When Zr8P7 in Fm-3m, cubic (compare: mixture) is calculated with RPBE against the same mixture, the RPBE energy relative to the mixture of competing phases is 84 meV/atom.
When LaAu2Tl in Fm-3m is calculated with GGA-PBE, the magnetic moment is 0.00 μ_B/atom.
We ran anisotropic Eliashberg theory in PBEsol on Li2PtGa in F-43m, cubic and found that its anisotropic Eliashberg Tc is 0.3 K.
We ran PBEsol, at 300 K with vibrations on Er3Tl in Pm-3m, cubic and found that its PBEsol volume at 300 K including vibrational effects is 26.54 Å3/atom.
We ran r²SCAN on BaMgGa in P-62m, hexagonal and found that its mean atomic volume is 30.4 Å3/atom.
We ran GGA-PBEsol on NaYbIn4 in P-6m2, hexagonal and found that its intrinsic resistivity at 300 K is 26.9 uOhm cm.
When cubic K2PtBr6 in Fm-3m is calculated with HSE, the calculated minimum direct energy gap is 1.96 eV.
When SnGeSi2H2 in P3m1, trigonal is calculated with r²SCAN+rVV10, the volumetric mass density is 3.71 g/cc and the E_coh per atom is 3.52 eV per atom.
When Mg3Rh3Pb in R-3m is calculated with r²SCAN, the mean atomic volume is 17.6 Å3/atom.
We ran HSE on CuPaCl6 in R3 and found that its calculated minimum direct energy gap is 2.43 eV.
Experiment gives CsAg3S2 (C2/m) a volume of 24.09 Å³/atom (diffraction). When CsAg3S2 in C2/m, monoclinic is calculated with r²SCAN, the mean atomic volume is 24.4 Å3/atom.
We ran r²SCAN+rVV10 on Tl3AsO4 in P-3, trigonal and found that its magnetic moment is 0.00 μ_B/atom.
We ran GGA-PBE on SrCaPd in Pnma (wavelength: 633, thickness: 10) and found that its minimum principal-axis plasma energy ħω_p,min is 2.58 eV, its reflectivity at 633 nm is 60 %, its plasmonic figure of merit −ε′/ε″ at 633 nm is 0.72, its CIE L* is 79, its CIELAB a* is 0.00 and its b* is 17.
We ran r²SCAN on Na2CuAlAs2 in Ibam, orthorhombic and found that its volumetric mass density is 4.07 g/cc, its energy relative to competing phases is -19 meV/atom and its E_coh per atom is 3.12 eV per atom.
When senarmontite (Sb2O3) is calculated with r²SCAN, the electron effective mass is 0.69 m_e.
We ran derived from perturbation theory for the dielectric response (r²SCAN) on Hg3(SCN)2 in C2/m and found that its birefringence in the layer plane is 1.190.